Calculated properties

When AlInSb₂ [P4̄m2, tetragonal] (+1.5% [001] uniaxial strain, lateral dimensions fixed) is calculated with HSE06@PBE, the theoretical band gap is 1.20 eV. We ran MACE-MPA-0 (machine-learned potential) on Zr₃Nb₂O₁₀ [C2/m, monoclinic] and found that its Voigt–Reuss–Hill shear modulus is 85.27 GPa, its VRH-averaged elastic modulus E is 229.7 GPa, its Poisson's ratio νH in the Hill approximation is 0.347, its longitudinal wave speed cL in a polycrystal is 7.663 km/s, its polycrystalline transverse sound velocity is 3.711 km/s and its θD from the mean sound velocity is 557.0 K. When sudovikovite (PtSe₂) is calculated with LDA, the mean atomic volume is 19.2 Å3/atom. When PtSe2 (P-3m1) is measured, the volume is 20.18 Å³/atom (diffraction). When MnFeGe2 [P21] (+0.8% uniaxial strain along [100]) is calculated with PBE, the a is 4.747 angstrom, the b is 4.704 angstrom, the c-axis length is 4.705 angstrom, the crystallographic density Dx is 8.094 g/cm^3, the mean nearest-neighbour (NN) spacing is 2.391 angstrom and the min. Mn–1NN distance is 2.416 angstrom. When Pt2GeSi [Pmc21] (+0.75% shear strain between [100] and [001]) is calculated with PW91, the density of states within about 0.2 eV of the Fermi energy is 0.246 states/eV per atom. We ran PBEsol on MgZn₇S₈ [Pm, monoclinic] and found that its directionally averaged hole effective mass (harmonic mean) is 0.450 m_e. We ran r²SCAN+D4 on wurtzite AlN (at 9 GPa) and found that its softest optical mode frequency at q = 0 (negative if unstable) is 249.9 cm⁻¹, its mean electronic dielectric constant ε∞ is 4.132, its n_avg (long-wavelength limit, mean over directions) is 2.033 and its double refraction (ne − no) is 0.049. In experiments on AlN (P63mc) at ambient pressure, the electronic permittivity is 4.6 and the refractive index is 2.043 (extrapolated to infinite wavelength). We ran PBEsol on ZnAl₂SnN₄ [Pm, monoclinic] and found that its average electron effective mass is 0.17 m_e. We ran revTPSS on BiFeO3 [R3c] (remark: not the ground state) and found that its net magnetic moment μ is 0.66 Bohr magnetons per atom. In experiments on BiFeO3 (perovskite), the saturation moment per atom is 0.01 μB (in a saturating field, 5 K, weak ferromagnetism of canted antiferromagnet, epitaxial film, SQUID magnetometry). When LiBiTeO6 [Imma] (+1% biaxial strain in the (001) plane) is calculated with PBEsol, the mean atomic volume is 15.7 Å3/atom. When PdPtGeSi [Pm] is calculated with MACE-MPA-0 (machine-learned potential), the compression modulus is 144 GPa. When Zr4TiN5 [C2/m] is calculated with PBE, the min. Ti–1NN distance is 2.220 angstrom and the longest center-to-vertex distance in the Ti coordination polyhedron is 2.222 angstrom. When TiWCN [P3, trigonal] (at 10 GPa) is calculated with TPSS, the theoretical band gap is 0.00 eV. We ran MS2 on Ta2NbMoC4 [R3m] and found that its density of states within about 0.2 eV of the Fermi energy is 0.387 states/eV per atom. When Ge₃SiO₈ [P2, monoclinic] (biaxially strained by +1% in the (001) plane, cell otherwise fixed) is calculated with GLLB-SC, the theoretical band gap is 4.50 eV. When Ti₂HfVSi₈ [C222, orthorhombic] is calculated with PET-MAD-S 1.6 (machine-learned potential), the mean atomic volume is 14.0 Å3/atom.